- molybdenum boride (MoB2) (P63/mmc), B-site C (site 2 of 3), on 1 of 32 sublattice sites: DFT (PBE) cell length a 3.013 Å, unit cell dimension c 14.00 Å, average distance from the dopant site to its 3 nearest neighbors 1.698 Å, change in cell volume per atom -0.322 %
- ordered MgZnSi0.5Ge0.5O4 (Imm2): LAK (remark: doubtful: it includes the strain energy of another functional's geometry) mixing energy relative to MgZnSiO4 and MgZnGeO4 in the Imma structure 5.239 meV per atom
- Si3Ge5 (P3m1), Mn substituting for Si (site 1 of 3), 1 in 12: DFT (PBE) cell length a 3.987 Å, unit cell dimension c 13.12 Å, average distance from the dopant site to its 4 nearest neighbors 2.428 Å, change in cell volume per atom 0.386 %
- InBP2 (R3m), (11-20) surface, 7.2 Å film: DFT (PBEsol) electron affinity (EA) 4.51 eV
- SnGe (P3m1), (11-20) surface, 6.5 Å film, hydrogen-capped: DFT-LDA electron affinity (EA) 4.01 eV
- PbSn2O3 (P21/m), sheet, 2 layers: DFT-LDA electron affinity (EA) 3.18 eV
- β-GaSe (P63/mmc): PBE+D3(BJ) V/N 24.6 Å³ per atom; vs observed: volume = 24.13 Å³/atom (diffraction)
- strontium hafnium tin oxide (Sr2HfSnO6) (I4/m), (100)-oriented surface, slab thickness = 8.7 Å: DFT (PBEsol) electron affinity (EA) 3.38 eV
- sinoite (N2OSi2), (010)-oriented surface, slab thickness = 11.1 Å: PBEsol+D3 electron affinity (EA) 3.56 eV
- Hf2Sn2Se3S5 (P1): PBE+D3(BJ) theoretical largest eigenvalue gap in the neighborhood of the Fermi level 0.768 eV, theoretical E_LUMO − E_HOMO 0.768 eV
- B2 AlFe(110) surface, slab thickness = 6.1 Å: PBE+rVV10L DOS within ~0.2 eV of E_F 1.274 states/eV per atom, spin polarization around the Fermi energy -70.07 %, maximum site-projected spin moment 1.977 μ_B
- Pt-Au compound Pt7Au (Fm-3m), Pt-site Ni (next to 12 Pt), on 1 of 28 sublattice sites: DFT (PBEsol) cell length a 7.853 Å, average distance from the dopant site to its 12 nearest neighbors 2.738 Å, change in cell volume per atom -0.742 %
- NbMo (Cmmm), (010) surface, 4.6 Å film: DFT (PBE) surface formation energy 2.45 J/m2
- ordered Al0.75In0.25P0.5Sb0.5(010) surface (Cm), slab thickness = 8.4 Å: DFT (PBEsol) electron affinity (EA) 3.99 eV
- Cd2SSe (P63mc), (10-10) surface, 11.0 Å film: HSE06@PBE electron affinity (EA) 4.55 eV
- strontium zirconium oxide (Sr2Zr7O16) (R-3), neutral interstitial H atom, 25-atom simulation cell, with respect to the elemental phases: DFT (PBEsol) ΔE_f 1.64 eV